{"compound": "Be6 Br12 I1 K1", "space_group": "#148", "system": "(4-3-11)-oriented surface", "method": "the study of adsorption in HSE06 (starting from r2SCAN+rVV10's structures)", "CO adsorption energy (HSE06) [eV]": -0.65}
{"compound": "Ga1 Sc2 Te1", "space_group": "#141", "system": "(001)-oriented surface", "method": "DFT-r2SCAN", "γ_surf [J m-2]": 0.17}
{"compound": "Ba2Pd9Hg", "space_group": "P-6m2", "method": "BEEF-vdW", "net magnetic moment μ [μB per atom]": 0.00}
{"compound": "C1 Pd1 Ta2", "space_group": "#164", "method": "DFT-r2SCAN", "bulk elastic modulus [GPa]": 225}
{"compound": "Li2 O2 Pb1", "space_group": "#2", "method": "HSEsol", "ΔEf [eV per atom]": -1.54}
{"compound": "As1 P3 S6", "space_group": "#2", "system": "(010)-oriented surface, against: water", "method": "band alignment (HSE06, as a correction to r2SCAN+rVV10)", "HSE06 driving force for photocatalytic H₂ evolution at pH 7 [eV]": 0.52, "OER driving force of photogenerated holes at pH 7 from HSE06 [eV]": 1.18, "limiting overpotential available for splitting neutral water on the most stable crystal face at the HSE06 level [eV]": 0.52}
{"compound": "Be3 Cd1 S5 Zn1", "space_group": "#1", "system": "P replacing S", "method": "the study of a defect (r2SCAN+rVV10, against HSE06's band edges, with one trapped carrier's self-interaction removed)", "defect formation energy (DFE) with EF at the center of the band gap, under defect-favoring growth conditions [eV]": 0.66}
{"compound": "Co1 Ge1 Mn1 Ni1", "space_group": "#11", "method": "DFT-r2SCAN", "net magnetic moment μ [μB per atom]": 1.36, "experimental value": "Co1 Ge1 Mn1 Ni1 (alloy, Fm-3m): saturation moment per atom 1.025 μB (5 K, magnetisation isotherm to 50 kOe)"}
{"compound": "SrPbW2O8", "space_group": "I-4", "method": "DFT-r2SCAN", "density ρ [g/cm^3]": 7.36, "energy above the convex hull of competing phases [meV/atom]": 0, "E_coh [eV per atom]": 6.09}
{"compound": "MnCo5Pt4", "space_group": "P21/m", "method": "DFT-r2SCAN", "maximum local magnetic moment [μB]": 3.73, "saturation magnetization [T]": 1.32, "absolute value of the spin polarization at EF [%]": 37, "FM stabilisation energy against the most favourable competing order [meV per magnetic atom]": 20}
{"compound": "Hf5 In3 N3", "space_group": "#160", "system": "(0001)-oriented surface", "method": "DFT-r2SCAN", "H2O adsorption energy ΔE_ads in the molecular state from r2SCAN [eV]": -0.33}
{"compound": "Lu1 O6 Sc1 Sr3", "space_group": "#63", "method": "DFT-r2SCAN", "ΔEf [eV per atom]": -3.32}
{"compound": "B1 Mo1 Re2", "space_group": "#63", "method": "DFT-PBEsol", "shear modulus of elasticity [GPa]": 185, "elastic modulus [GPa]": 475}
{"compound": "CsC6", "space_group": "R-3m", "method": "DFT-r2SCAN", "average volume per atom [Å^3/atom]": 17.4}
{"compound": "NaNd2Co2Si2", "space_group": "I4/mmm", "method": "DFT-PBEsol", "ΔEf [eV per atom]": -0.60}
{"compound": "Cr2 Cu1 Na2 O8", "space_group": "#2", "system": "(001)-oriented surface", "method": "r2SCAN+U+rVV10", "γ_surf [J m-2]": 0.34}